- Ti6Ni16Si7 G-phase: r2SCAN+rVV10 V/N 11.7 Å³/atom
- RuRe3O12 (P321, trigonal): r²SCAN V/N 22.5 Å³/atom
- CoTa2O6 (P42/mnm, tetragonal): PBE V/N 11.7 Å³/atom [measured: volume 11.43 Å³/atom (diffraction)]
- TiMnSb2 (P-3m1, trigonal): PBE V/N 21.2 Å³/atom
- TlMnBr4 (R-3): r²SCAN V/N 32.0 Å³/atom
- KBaSb (Pnma, orthorhombic): PBE V/N 43.8 Å³/atom
- Zr2AuAl6 (Cmmm, orthorhombic), no spin: r²SCAN V/N 18.1 Å³/atom
- YPtZn2 (Cmcm, orthorhombic): r²SCAN V/N 18.3 Å³/atom